According to MACE-MPA-0 (machine-learned potential), epsilon-TaN (P-62m) has an atomic volume of 11.2 Å³/atom. Experimentally, it has a volume of 11.34 Å³/atom (diffraction).